orthorhombic RhAlCu2 (Pmm2, orthorhombic); MS-B86bl; density of states within about 0.2 eV of the Fermi level 0.396 states/eV per atom
cubic Re3Ir (Pm-3m, cubic), on the lattice of Mn3Ir; DFT-LDA; bulk modulus 1096 GPa
SnB2O3F2 (P31m); SevenNet-0 (machine-learned potential); lowest optical phonon at the zone centre (negative if imaginary) 104.3 cm⁻¹
monoclinic MgCd2Cl6 (C2/m, monoclinic); r2SCAN meta-GGA (remark: doubtful: it includes the strain energy of another functional's geometry); formation energy -1.63 eV/atom
Ca2TaTiO6 (R3); GGA-PBEsol; density 5.752 g/cm³; mean distance to the nearest neighbour 2.051 Å; lattice constant a 5.503 Å; lattice constant c 13.37 Å; mean distance from the Ti site to its 6 nearest neighbours 1.977 Å
δ-TaN, at 7.5 GPa; r2SCAN meta-GGA; density of states within about 0.2 eV of the Fermi level 0.389 states/eV per atom; mean Fermi velocity 10.38 10⁵ m/s
tetragonal Rb3NbO4 (I-42m, tetragonal), +1.5% biaxial strain in the (100) plane; GW (G0W0 from PBEsol); computed smallest direct gap 5.046 eV
hexagonal Ti4C2TeSe (P-6m2, hexagonal), on the lattice of Zr4C2TeSe; r2SCAN+rVV10; computed band gap 0.00 eV
monoclinic Y4In2O (P21/m, monoclinic), -1% biaxial strain in the (001) plane; r2SCAN meta-GGA; density of states within about 0.4 eV of the Fermi level 0.538 states/eV per atom; energy relative to the unstrained cell 1.571 meV/atom; mean in-plane stress, positive in tension -0.923 GPa
rhombohedral As2S2Se (R-3m, rhombohedral), -0.75% biaxial strain in the (0001) plane; DFT-LDA; hole mass (harmonic mean over directions) 0.526 m_e
orthorhombic LiTiPO (Pmma, orthorhombic); PET-OMat-S (machine-learned potential); bulk modulus 66 GPa
triclinic C14H6Br2O2 (P-1, triclinic), at 8 GPa; GW (G0W0 from PBEsol); computed smallest direct gap 2.082 eV
tetragonal SrCuSeF (P4/nmm, tetragonal), +1.5% biaxial strain in the (001) plane; DFT-LDA; volume 17.1 Å³/atom [observed: unstrained SrCuSeF (P4/nmm): volume 18.25 Å³/atom (diffraction)]
triclinic In2AlGaSe6 (P1, triclinic); HSE06 hybrid DFT; lattice constant a 6.992 Å; lattice constant b 7.007 Å; lattice constant c 7.015 Å; density 4.792 g/cm³; mean distance to the nearest neighbour 2.413 Å; shortest distance from Se to its first shell of neighbours 2.322 Å
rhombohedral TaSe2 (R-3m, rhombohedral); r2SCAN+D3(BJ); bulk modulus 43 GPa [observed: TaSe2 (phase not stated): bulk modulus 44 GPa]
rhombohedral PbSnHg2Se4 (R3m, rhombohedral); GGA-PBEsol; density of states within about 0.2 eV of the Fermi level 0.203 states/eV per atom
monoclinic Ga2F3 (C2/m, monoclinic), at 16 GPa; r2SCAN meta-GGA; volume 11.5 Å³/atom
monoclinic Cr2Fe5Pd3 (P2/m, monoclinic), +2.25% shear strain between [001] and [010]; GGA-PBEsol (remark: doubtful); magnetic moment 0.87 μB/atom
trigonal In6TeSe2S3 (P3m1, trigonal), -3% uniaxial strain along [11-20]; revPBE0 (remark: doubtful); computed smallest direct gap 1.208 eV
PbGe4Se5 (Immm); r2SCAN meta-GGA; density 6.240 g/cm³; mean distance to the nearest neighbour 2.781 Å; lattice constant a 4.036 Å; lattice constant b 5.762 Å; lattice constant c 20.43 Å; mean distance from the Pb site to its 6 nearest neighbours 2.988 Å
fluorite-type PbO2; GGA-PBEsol; density of states within about 0.2 eV of the Fermi level 0.288 states/eV per atom; mean Fermi velocity 2.151 10⁵ m/s
triclinic C6H4ClNO2 (P1, triclinic), at 2 GPa; SG4; computed band gap 2.97 eV
tetragonal Ti5ZnSi2 (I4/mmm, tetragonal); PET-OMAD-S (machine-learned potential); formation energy -0.39 eV/atom
orthorhombic IrCuAl2 (Cmme, orthorhombic), -2.4% uniaxial strain along [010]; rMS-RPBEl; computed band gap 0.00 eV